First-principles data

compound, space group, experiment, method, result
Hg₂SSn, No. 11, -, r2SCAN+rVV10, Fermi-level DOS projected onto Hg 5d orbitals (per eV per Hg atom) 0.003; Fermi-level DOS projected onto Sn 5s orbitals (per eV per Sn atom) 0.015; Fermi-level DOS projected onto Sn 5p orbitals (per eV per Sn atom) 0.046; Fermi-level DOS projected onto S 3p orbitals (per eV per S atom) 0.037
Ca2CoAuN, P4/mmm, -, r²SCAN, imaginary part of the interband dielectric function at 0.5 eV 31; imaginary part of the interband dielectric function at 0.75 eV 19; imaginary part of the interband dielectric function at 1 eV 19; imaginary part of the interband dielectric function at 1.25 eV 14; imaginary part of the interband dielectric function at 1.5 eV 11; imaginary part of the interband dielectric function at 2 eV 13
ScMgNiRh, P4mm, -, r²SCAN, reflectivity at 450 nm 38 %; reflectivity at 550 nm 50 %; reflectivity at 633 nm 62 %; reflectivity at 650 nm 63 %
NaO₆PW, No. 14, -, r2SCAN shifted to the HSE06 gap, n_∞ 1.81; ion-clamped dielectric constant 3.27; optical constant n at 589 nm 1.84; Δn(λ → ∞) 0.103; birefringence (λ = 589 nm) 0.110; Abbe's number 36
PdPtZn₄, No. 12, -, r²SCAN, shortest Pd–Zn bond length 2.67 Å; shortest Pt–Zn bond length 2.67 Å; d_NN(Zn–Zn) 2.68 Å
NbO₈RuSr₄, No. 65, -, r²SCAN, mass density 5.63 g/cc
ordered InAs₀.₂₅P₀.₇₅, No. 215, -, r2SCAN+rVV10, occupied As 4p band center relative to the valence band maximum -2.38 eV; P 3p PDOS per atom integrated over occupied states 3.8; occupied P 3p band center relative to the valence band maximum -2.64 eV
Rh2O3(II)-type Fe2O3, Pbcn, "Fe2O3 (R-3c): electronic permittivity 7 (single crystal, in the basal plane, infrared reflectivity); Fe2O3 (haematite, R-3c): refractive index 3 (at 589 nm, mean value); Fe2O3 (hematite, R-3c): size of the birefringence 0.28 (at 589 nm, approximate)", r2SCAN+U shifted to the HSE06 gap, n_∞ 2.42; ion-clamped dielectric constant 5.86; optical constant n at 589 nm 2.59; Δn(λ → ∞) 0.110; birefringence (λ = 589 nm) 0.146; Abbe's number 10